[DFT-PBE] Sb2Te3, 2D sheet, biaxially strained in-plane by -2%: electron affinity = 4.01 eV
[r2SCAN+SOC] monoclinic In2Ga4AsSb5 [#6]: density of electronic states g(E) within roughly 0.4 eV on either side of the Fermi level = 0.047 states/eV per atom
[DFT-PBEsol] tetragonal TiWCu2 [#99] (remark: doubtful: it includes the strain energy of another functional's geometry): E_mix (ref. TiCu and WCu, both P4/nmm) = 57.69 meV per atom
[DFT-PBEsol] rutile TiO2 [#136]: theoretical lowest direct band-gap energy E_dir = 1.894 eV; vs lab value: smallest direct gap = 3.2 eV (rutile)
[DFT-PBEsol] (100)-oriented tetragonal AgCuIn4 surface [#97], film 10.2 angstroms in thickness: surface formation energy = 0.71 J m⁻²
[DFT-PBEsol] trigonal In2GaP2As [#156], Hg_In (site 4 of 4), 1 in every 12 substituted (remark: doubtful): total spin magnetic moment of the cell = 0.153 μB, maximum spin magnetic moment on a single atom = 0.014 μB
[PET-OMat-S (machine-learned potential)] trigonal In2GaAlN4 [#156]: formation enthalpy = -0.38 eV/atom
[vdW-DF-cx] monoclinic GaSc2AlB2N6 [#8] (remark: doubtful: it includes the strain energy of another functional's geometry): E_mix (ref. GaAl3B2N6 and GaSc3B2N6, both Cm) = -70.94 meV per atom
[DFT-PBEsol] tetragonal SnC [#119], Bi_Sn, -1.5% (001) epitaxial strain, dopant fraction 1/16 (remark: doubtful: the moment doesn't fit the electron count, so bands are partly filled on this k-mesh): total spin magnetic moment of the cell = 0.778 μB, maximum spin magnetic moment on a single atom = 0.097 μB
[DFT-PBE] (001)-oriented C49 ZrSi2 surface, film 5.5 angstroms in thickness: surface formation energy = 1.62 J m⁻²
[DFT-PBEsol] orthorhombic W2MoS8O [#65]: formation enthalpy = -0.11 eV/atom
[PBE+D3(BJ)] orthorhombic V2WMoS8 [#25] (remark: doubtful): density of electronic states g(E) within roughly 0.4 eV on either side of the Fermi level = 0.460 states/eV per atom
[BLYP] trigonal Cu2InGaO4 [#164]: theoretical Eg = 0.15 eV
[WC] (100)-oriented tetragonal In3AsSb2 surface [#119], film 4.5 angstroms in thickness: ionization potential = 4.74 eV
[SevenNet-l3i5 (machine-learned potential)] (11-20)-oriented hexagonal Ta2AsP surface [#187], film 8.4 angstroms in thickness: surface formation energy = 1.86 J m⁻²
[DFT-PBE] trigonal GaAlB2N4 [#156]: theoretical Eg = 3.55 eV
[PBE+D3(BJ)] β-InSe [P63/mmc]: V/N = 29.5 A^3/atom
[HSE06@PBE] (10-10)-oriented wurtzite GaP surface [#186], film 6.6 angstroms in thickness: theoretical lowest direct band-gap energy E_dir = 2.411 eV; vs lab value: GaP (P63mc): band gap = 2.19 eV (nanostructure, film, 10 K, photoluminescence excitation)
[MACE-MPA-0 (machine-learned potential)] hexagonal Ta5NbN6 [#189] (remark: without LO-TO splitting): top zone-centre optical mode = 502 1/cm
[HSE06@PBE] trigonal Sn3S5Se [#156]: theoretical largest spacing between adjacent energy levels near the Fermi level = 1.449 eV, theoretical energy gap between occupied and unoccupied states = 1.449 eV
[DFT-PBEsol] (010)-oriented orthorhombic NbW3 surface [#65], film 9.0 angstroms in thickness: mean distance to the closest neighbouring atom = 2.694 angstrom, slab thickness between the outermost nuclei = 6.806 angstrom, closest atom–atom distance = 2.660 angstrom
[DFT (r2SCAN)] Ba4I5Cl3 [Pm]: isotropic shear modulus μ (Hill approximation) = 10.71 GPa, Young's modulus (Voigt–Reuss–Hill average) = 28.05 GPa, highest phonon frequency at q = 0 for the cell used in the calculation = 174.8 1/cm, Poisson's ratio (Hill) = 0.309, polycrystalline longitudinal elastic wave velocity vl = 2.894 km/s, transverse acoustic velocity vT in polycrystalline form = 1.521 km/s
[DFT (r2SCAN)] (010)-oriented monoclinic Mg3ZnCd2Te6 surface [#8], film 20.4 angstroms in thickness: surface formation energy = 0.34 J m⁻²
[MACE-MPA-0 (machine-learned potential)] monoclinic PtCu5 [#12]: bulk modulus B0 = 147 GPa